According to PBEsol, a neutral vacancy on the Ge sublattice in Ti5GeSi2 (Ama2) (32-atom cell, μ_i = μ_i(pure element)) has a formation energy of 4.10 eV.
At the r2SCAN level, a Hf dopant on a Ti site in Zr3TiN (R-3m) (sublattice concentration 1/7) shows a substitution energy of -0.01 eV.
At the r2SCAN level, Bi4Se3O4 (Amm2) shows a formation energy of -0.90 eV/atom.
According to HSE12, the Ba2Pt4InSn (10-10) surface (P-3m1) (8.0 Å thick film) has a work function of 3.32 eV.
According to r2SCAN, a Ga dopant on a Si site in Pt3Pd3Ge2Si (P-6) (dopant: Ga, 16.7%) has a density of states within about 0.4 eV of the Fermi level of 0.219 states/eV per atom.
According to mBEEF, ordered Hf1.5Zr3Ti1.5FeSe2 (P31m) (remark: doubtful: it includes the strain energy of another functional's geometry) has a formation energy of -0.59 eV/atom.
According to PBEsol+D3(BJ), the RbCu2I3 (1 0 0) surface (Pnma) (13.9 Å thick film) has an electron affinity of 2.38 eV.
According to SevenNet-l3i5 (machine-learned potential), a Bi dopant on a Te site (6-fold site) in Te4O9 (R-3) (sublattice concentration 1/8) (remark: doubtful: it includes the strain energy of another functional's geometry) has a substitution energy of 1.30 eV.
At the r2SCAN level, Ca4Ag3Bi (R-3m) shows a volume of 26.8 Å³/atom.
At the PBEsol level, a neutral Ir-on-Ti antisite in TiTaIr2Co4 (Pmm2) (32-atom cell) shows a density of states within about 0.4 eV of the Fermi level of 1.018 states/eV per atom.
According to PBEsol, Ru3Ni (P-6m2) has a density of states within about 0.2 eV of the Fermi level of 0.959 states/eV per atom, a mean Fermi velocity of 4.041 10⁵ m/s, a shear modulus (Hill average) of 161.9 GPa, a Young's modulus (Hill average) of 413.2 GPa, an elastic constant C11 of 561.1 GPa and an elastic constant C12 of 196.2 GPa.
According to PBEsol+D3(BJ), a Ge dopant on a S site (site 1 of 8) in AsS2 (P21) (sublattice concentration 1/16) (remark: doubtful: it includes the strain energy of another functional's geometry) has a substitution energy of 1.54 eV.
According to r2SCAN+rVV10, the (101) surface of Co2Ni3 (I4/mmm) (9.7 Å film) has a magnetic moment of 1.21 μB/atom.
According to PBEsol, the La5As4Bi (11-20) surface (R-3m) (4.4 Å thick film) has a calculated smallest direct gap of 0.876 eV.
According to PBEsol, HfCoSi3 (Cmmm) has a calculated band gap of 0.00 eV.
At the HSE06 level, a S dopant on a P site (site 1 of 8) in ordered In0.375Al0.625P (R3m) (sublattice concentration 1/24) shows a calculated widest gap near the Fermi level of 1.692 eV and a calculated gap between filled and empty levels of 0.000 eV.
According to HSE12, the SrMgCu2Ga2 (11-20) surface (P-3m1) (8.5 Å thick film) (remark: doubtful: it includes the strain energy of another functional's geometry) has a surface energy of 0.93 J/m2.
When GaTe (C2/m) is measured, the band gap is 1.67 eV (nanostructure, 4 layers, room-temperature photoluminescence peak). At the GLLB-SC level, a sheet of monoclinic GaTe (C2/m) (1 layer) shows a calculated band gap of 2.33 eV.
According to r2SCAN+rVV10, a Cu dopant on a Fe site in L12 Fe3Ge (sublattice concentration 1/24) has a density of states within about 0.4 eV of the Fermi level of 0.468 states/eV per atom, a spin polarisation near the Fermi level of -11.92 %, a net spin moment of the cell of 60.09 μB and a largest spin moment on one atom of 2.761 μB.
At the r2SCAN level, Mg2Zn5CdSe8 (P-42m) (middle pair) shows an interaction energy of the pair (negative for attraction) of -0.045 eV.
According to r2SCAN, the MgTiN2 (11-20) surface (R-3m) (13.5 Å thick film) has an ionization potential of 4.15 eV.
According to HSE06, CaInVF6 (P312) has a calculated gap between filled and empty levels of 3.206 eV and a largest spin moment on one atom of 1.657 μB.
According to LDA, LaRhPdP2 (P4/nmm) has a density of states within about 0.2 eV of the Fermi level of 0.370 states/eV per atom.
According to PBEsol, a neutral vacancy on the Au sublattice in Mg2Au2Ag (P4/mbm) (calculated in a cell of 30 atoms) has a density of states within about 0.4 eV of the Fermi level of 0.311 states/eV per atom.
According to PBEsol, a Si dopant on an As site in CsMg4P2As (P4/mmm) (sublattice concentration 1/4) has a calculated widest gap near the Fermi level of 0.985 eV and a calculated gap between filled and empty levels of 0.000 eV.
According to PBEsol, the HgSn3SbAs (1 0 0) surface (P21/m) (8.7 Å thick film) has a surface energy of 0.36 J/m2.
At the r2SCAN level, a Ta dopant on a Hf site in ordered MgHf0.5Zr0.5Rh2 (P4/mmm) (sublattice concentration 1/4) shows a density of states within about 0.4 eV of the Fermi level of 0.339 states/eV per atom.
At the MS1 level, VAu3 (P63/mmc) (remark: not the ground state) shows a magnetic moment of 0.65 μB/atom.
According to SevenNet-l3i5 (machine-learned potential), neutral antisite Ni on the Fe sublattice in FeCo2PdNi4 (P-4m2) (32-atom cell, μ_i = μ_i(pure element)) has a formation energy of 0.29 eV.
According to rVV10, Pt substituting for Cu in orthorhombic CuGeO3 (Pmma) (1 in 6) (remark: not the ground state) has a net spin moment of the cell of 5 μB and a largest spin moment on one atom of 0.640 μB.
According to HSE06+D3, a nanosheet of InGa5Se5S (Cm) (layer count 2) has a calculated band gap of 2.39 eV.
According to LDA+SOC, MgRh2 (Fd-3m) has a density of states within about 0.4 eV of the Fermi level of 1.053 states/eV per atom.